Task: estimate the Boltzmann equation in r2SCAN+U result for FeAl2O4 (iron aluminate) (I41/amd) (temperature: 300) (remark: without scattering by spins).
Answer: κl,avg at T = 300 K from r²SCAN+U 14.9 W/m-K, κ_lat along the lowest-conductivity axis (T = 300 K, BTE, r²SCAN+U) 13.59 W/m-K and lattice thermal conductivity anisotropy κ_max/κ_min at 300 K (r2SCAN+U, BTE) 1.14

Task: estimate the r2SCAN+U result for Mg3Ni4O8 (R-3m).
Answer: K0 172 GPa

Q: What does hybrid DFT (HSE06) give for Bi2O2Te (bismuth oxytelluride) (I4/mmm)?
A: The computed electronic band gap is 0.3 eV.

Task: estimate the r2SCAN+rVV10 result for 1T-vanadium diselenide (P-3m1) (remark: the magnetic order is undecided).
Answer: maximum atomic magnetic moment μ_max 1.23 μB, spontaneous magnetization 0.20 T, unsigned degree of spin polarisation at EF 83 % and energy change from FM to the most stable non-FM ordering 3 meV per magnetic atom

Task: estimate the r2SCAN+rVV10 result for CsPaI6 (R-3m).
Answer: computed electronic band gap 1.2 eV

Q: What does DFT (r2SCAN) give for Ir3Si2 (P-3m1)?
A: The logarithmic moment ω_log of the Eliashberg spectral function at the r2SCAN level is 16.5 meV and the λ⟨ω²⟩ (r2SCAN) is 113 meV².

Task: estimate the r2SCAN+rVV10 result for a W5Mo(111) slab (Cmmm).
Answer: E_surf 4.1 J m⁻²

Task: estimate the PBE0 result for Sr2ZrGeO6 (Fm-3m).
Answer: average volume per atom 12 Å^3/atom

Task: estimate the DFT (r2SCAN) result for CaAl2S3 (C2/m).
Answer: ρ_calc 2.14 g/cc, decomposition energy ΔEd (compound minus competing phases) 129 meV atom⁻¹ and energy of cohesion 4.44 eV per atom

Q: What does PBE0, of the electrons alone, at long wavelengths give for LuZn3Hf3F21 (C2/c)?
A: The refractive index (RI) is 1.395 and the optical birefringence is 0.006.

Task: estimate the a learned potential, at 300 K with vibrations, on a structure that the potential relaxed and DFT didn't result for KNa2Bi (Fm-3m).
Answer: finite-temperature volume V at 300 K (MLIP, vibrations included) 31.18 Å^3/atom

Task: estimate the hybrid DFT (HSE06) result for BiTe2 (C2/m).
Answer: computed electronic band gap 0.7 eV

Task: estimate the r2SCAN+rVV10 result for Tl5SrTiVS8 (P21).
Answer: rigidity modulus 9 GPa and Young's modulus 23 GPa

Q: What does DFT (r2SCAN) give for a Ga2Ge2Se(118) slab (I41/amd)?
A: The E_surf is 0.8 J m⁻².

Q: What does DFT (r2SCAN) give for ordered In1.875Al0.125O3 (Aea2)?
A: The ρ_calc is 6.83 g/cc, the decomposition energy ΔEd (compound minus competing phases) is 46 meV atom⁻¹ and the energy of cohesion is 4.57 eV per atom.

Q: What does Boltzmann equation in r2SCAN give for MnAlSi (P4/nmm) (temperature: 300, grain: 20)?
A: The directionally averaged lattice thermal conductivity κL at 300 K from the r2SCAN phonon BTE is 37.34 W/m-K, the minimum principal component of κph(300 K) from the BTE at the r²SCAN level is 27.24 W/m-K, the highest-to-lowest directional ratio of lattice thermal conductivity κl at 300 K obtained by solving the BTE with r2SCAN force constants is 1.56, the mean relative phonon linewidth at 300 K (BTE, r2SCAN) is 0.40 %, the off-diagonal fraction κOD/κL at 300 K (BTE, r2SCAN) is 0.00 % and the average lattice thermal conductivity at 300 K for a grain size of 20 nm (r2SCAN) is 13.9 W/m-K.

Q: What does r2SCAN, for the best-conducting or the mean polarisation give for PtCu3Ga4Al4 (P-43m) (remark: above a zero of ε1 at 2.25 eV that is too damped to count)?
A: The energy of the lowest-lying plasmon mode for the most conducting or the mean polarization is 16.19 eV.

Q: What does r2SCAN+rVV10 give for MgPo (magnesium polonide) (F-43m) (temperature: 300)?
A: The c-axis phonon thermal conductivity κph at T = 300 K (Boltzmann transport equation, r²SCAN meta-GGA) is 8.19 W/m-K.

Q: What does DFT (r2SCAN) give for the (001) surface of YNi2Si2 (I4/mmm) (no spin)?
A: The E_surf is 1.9 J m⁻².

Task: estimate the r2SCAN+rVV10 result for an YCuSi2(150) slab (Cmcm).
Answer: work function 4.1 eV

Task: estimate the anisotropic Eliashberg theory in r2SCAN result for Sc4O5 (I4/m) (spin-orbit: if heavy).
Answer: r2SCAN superconducting critical temperature from the anisotropic Eliashberg equations with any spin–orbit coupling (SOC) correction applied 2.4 K

Q: What does a learned potential, harmonic, on a structure that the potential relaxed and DFT didn't give for TeS2O8 (P-3)?
A: The lowest Γ-point optical phonon frequency from a machine-learned potential (negative if imaginary) is -104 1/cm, the ω_max(Γ) (MLIP, no LO-TO splitting) is 1424 1/cm, the MLIP-predicted frequency of the softest cell-doubling mode (negative for an unstable mode) is -155 1/cm, the wavenumber of the largest imaginary mode from a machine-learned force field (written as negative, 0 if absent) is -155 1/cm and the highest phonon wavenumber calculated with a machine-learning force field is 1432 1/cm.

Task: estimate the DFT (r2SCAN) result for Cs8RbAuO (Cmcm) (remark: the magnetic order is undecided).
Answer: total magnetic moment per atom 0.0 μB per atom

Q: What does hybrid DFT (HSE06) give for Sr3W2O3N4 (Fmm2)?
A: The computed electronic band gap is 1.7 eV.

Q: What does HSE06+D3 give for NaLiTe (P4/nmm)?
A: The average volume per atom is 25 Å^3/atom.
Experimentally, NaLiTe (Pnma) has a volume of 25.07 Å³/atom (diffraction).

Q: What does DFT (r2SCAN) give for LiTi5C4O2 (P-3m1)?
A: The K0 is 202 GPa.

Task: estimate the DFT (r2SCAN) result for a BaTaN2(001) slab (P4/nmm).
Answer: work function 3.0 eV

Task: estimate the DFT (r2SCAN) result for PdO2 (palladium dioxide) (R-3m).
Answer: average volume per atom 14 Å^3/atom

Q: What does a learned potential, on a structure that the potential relaxed and DFT didn't give for K2SeS4 (P41212)?
A: The volume of the MLFF-optimized structure without DFT optimization is 28.71 Å^3/atom, the E_f (MLIP energy and geometry, not DFT-relaxed) is -0.682 eV per atom and the MLP-predicted formation energy with respect to competing phases for a structure relaxed by the MLP only, without DFT is 21 meV atom⁻¹.

Q: What does r2SCAN+U give for MnCO3 (P2/c)?
A: The computed direct gap Eg^dir is 4.29 eV.

Task: estimate the phonons at Γ and the response to a field (r2SCAN) result for Se8S (C2) (temperature: 600, bands: hse06, carriers: holes, doping: 19).
Answer: static dielectric constant εs (AMSET input) 8.1 and effective polar optical phonon energy ħω_po 16 meV

Task: estimate the r2SCAN+U result for KFe(SeO3)2 (R-3).
Answer: average volume per atom 15 Å^3/atom